Simulation summary

Calculations on ordered In0.25Al0.75Se (No. 186) (1.5 GPa) with DD-r2SCANH yield a calculated band gap of 2.0 eV.

Calculations on SrCaHf2O6 (Pmc21) with WC yield a calculated band gap of 4.4 eV.

Calculations on KAg2PTe4 (I-42m) with HSEsol yield a calculated band gap of 0.7 eV.

With r2SCANh, we obtain for PbCdSSe (P3m1) (on the lattice of PbHgSSe) a calculated band gap of 2.2 eV.

With HISS, we obtain for Zr2MoPd (P4/mmm) (on the lattice of Ti2MoPd) a calculated band gap of 0.0 eV.

With DD-r2SCANH, we obtain for RbScSeTe (No. 1) a calculated band gap of 2.3 eV.

Calculations on WVSi2 (P-6m2) with HSE yield a calculated band gap of 0.0 eV.

With HSE, we obtain for CdSSe3Zn3 (No. 156) (in the MgZn3SSe3 lattice) a calculated band gap of 2.0 eV.

Calculations on Mg3Mo2Rh6W (No. 65) with r²SCAN yield a calculated band gap of 0.0 eV.

Calculations on ZrRhBi (F-43m) with SCAN yield a calculated band gap of 1.3 eV.

Calculations on B4NP3 (No. 44) (ε_biax = +1% in the (010) plane) with DD-RSH-CAM yield a calculated band gap of 0.9 eV.

Calculations on AgPd (P4/nmm) (4 + 4 superlattice) with HSE12s yield a calculated band gap of 0.0 eV.

Calculations on AuCuGa2O4 (No. 187) with HSE yield a calculated band gap of 1.5 eV.

Calculations on Cs2HgTe2 (No. 139) with evGW0@r2SCAN yield a calculated band gap of 3.6 eV.

With HSE, we obtain for AsGaIn2P2 (No. 119) (ε_biax = +3% in the (001) plane) a calculated band gap of 1.0 eV.

Calculations on CdCu2GeS2Te2 (No. 5) with HSE yield a calculated band gap of 1.1 eV.

With mBEEF, we obtain for Br4C2S2 (No. 14) (in the C2Cl4S2 lattice) a calculated band gap of 2.8 eV.

Measurements on GaP (P63mc) find a band gap of 2.19 eV (nanostructure, film, 10 K, photoluminescence excitation). With MS1, we obtain for wurtzite GaP (No. 186) (uniaxially strained by +1.6% along [11-20], zero transverse strain) a calculated band gap of 1.7 eV.

Calculations on Co2MoTa (No. 47) with HSE yield a calculated band gap of 0.0 eV.

Calculations on AsCdPSi (No. 24) with optB88-vdW yield a calculated band gap of 1.1 eV.

With DD-RSH-CAM, we obtain for BrOP (No. 129) a calculated band gap of 1.6 eV.

With r²SCAN, we obtain for PtV6Zn (No. 200) a calculated band gap of 0.0 eV.

With MN12-SX, we obtain for ordered AlP0.75As0.25 (No. 115) ([100] axis strained uniaxially by +1.6%) a calculated band gap of 2.1 eV.

Calculations on Ge3Si2Sn (No. 119) ([001] axis strained uniaxially by +2%) with LC-ωPBE yield a calculated band gap of 4.9 eV.

Calculations on ordered ZnS0.5Se0.5 (No. 122) with HSE yield a calculated band gap of 2.7 eV.

Calculations on KRbMg3GeP4 (P2) with HSE yield a calculated band gap of 1.6 eV.

Calculations on S5SeSn3 (No. 156) (ε_biax = +1.5% in the (0001) plane) with GW (G0W0 from HSE06) yield a calculated band gap of 2.1 eV.

Calculations on BaAu2SiTe3Se (P1) (+0.8% uniaxial strain along [100]) with GW (G0W0 from HSE06) yield a calculated band gap of 1.7 eV.

With GFN1-xTB (tight binding), we obtain for Zr3S2Se4 (R3) (+2% uniaxial strain along [0001]) (remark: doubtful: it relaxed to a cell whose proportions differ from the given one's by over 8%) a calculated band gap of 0.2 eV.

Calculations on In2Pd (No. 140) with r2SCAN+rVV10+SOC yield a calculated band gap of 0.0 eV.

With mTASK, we obtain for As3Ga2In (No. 20) a calculated band gap of 1.1 eV.

With HSE12s+SOC, we obtain for InPd2W (No. 123) a calculated band gap of 0.0 eV.